Simulation summary

Co2ZrGe2 in I4/mmm by DFT-r2SCAN -> computed band gap E_g 0.0 eV
Li3KCs2Se3O12 in Imm2 by DFT-HSE06 -> computed band gap E_g 6.0 eV
Ti4HfC2N3(001) slab in C2/m, 9.7 Å slab by DFT-HSE06 -> computed band gap E_g 0.0 eV
lithium tungstate-IV in C2/c by sX-LDA -> computed band gap E_g 4.9 eV; vs experiment: Li2WO4 (R-3): optical gap 4.1 eV (direct-transition Tauc fit, Kubelka-Munk Tauc plot)
K2HOCl in P21/m by HISS -> computed band gap E_g 6.3 eV
LaIr2GeP in P4/nmm, (100) surface, 4.1 Å film by DFT-PBEsol -> computed band gap E_g 0.0 eV
VNa3Br6 in C2 by DFT-HSE06 -> computed band gap E_g 2.7 eV
Y4Ge2N(001) slab in I4/mmm, 22.6 Å slab by DFT-r2SCAN -> computed band gap E_g 0.0 eV
NbAl2KO6(001) slab in C2/c, 5.7 Å slab by TASK -> computed band gap E_g 4.9 eV
Ag4Au(110) slab in I4/m, 4.5 Å slab by rMGGAC -> computed band gap E_g 0.0 eV
AgPt3(11-20) slab in R-3m, 6.9 Å slab by HISS -> computed band gap E_g 0.0 eV
BiIn3Se(100) slab in P21/m, 13.0 Å slab by DFT-HSE06 -> computed band gap E_g 0.0 eV
Hg2Zn4S2Te3Se in Cm by DFT-r2SCAN (remark: doubtful: the gap is so narrow that the bands may be crossed or inverted) -> computed band gap E_g 0.1 eV
Rh2Y5O12 in C2/m by optPBE-vdW -> computed band gap E_g 0.0 eV
NiRhBa2 in R3m by HISS -> computed band gap E_g 0.0 eV
Cu3Pt4(100) slab in I4/mmm, 5.4 Å slab by HISS -> computed band gap E_g 0.0 eV
Sn2Se3 in R-3m, sheet, 2 layers by rVV10 -> computed band gap E_g 0.0 eV
Ir3Ti4 in P63/m by HSE12s -> computed band gap E_g 0.0 eV
W4Nb(100) slab in C2/m, 19.4 Å slab by DFT-r2SCAN -> computed band gap E_g 0.0 eV
ordered Zr2.5Ti0.5Pt2Ni in Pm by DFT-HSE06 -> computed band gap E_g 0.0 eV
ordered TaNiGe0.5Si0.5 in Pmc21 by BEEF-vdW -> computed band gap E_g 0.0 eV
PbSnZnCdAs4 in I-4 by DFT-HSE06 -> computed band gap E_g 0.0 eV
W4VSi3(100) slab in I4/mcm, 9.6 Å slab by HSE12s -> computed band gap E_g 0.0 eV
Bi2ScSbTe6 in Pm by DFT (LDA) -> computed band gap E_g 0.6 eV
Bi2In3ScO4 in Amm2 by DFT-HSE06 -> computed band gap E_g 0.0 eV
C54 titanium disilicide in Fddd by PBEsol+DMFT -> computed band gap E_g 0.0 eV; vs experiment: band gap 0 eV (face-centred orthorhombic, a metal, no gap)
CuCr2Se4 in Fd-3m by DFT-HSE06 -> computed band gap E_g 0.0 eV; vs experiment: band gap 0 eV (spinel, metallic, no gap)
RhPS in P213 by DFT-HSE06 -> computed band gap E_g 2.3 eV
TiTe2 (titanium ditelluride) in R-3m, two-dimensional crystal, 1-layer-thick film by PBEsol+DMFT -> computed band gap E_g 0.0 eV; vs experiment: bulk TiTe2 (P-3m1): band gap 0 eV (metallic, no gap)
Ga5Co2La in Immm by r²SCAN-L -> computed band gap E_g 0.0 eV
Sn4Ni2Pd(110) slab in C2/m, 11.6 Å slab by DFT-PBEsol -> computed band gap E_g 0.0 eV
Cu4Au3 in Fmmm by DFT (LDA) -> computed band gap E_g 0.0 eV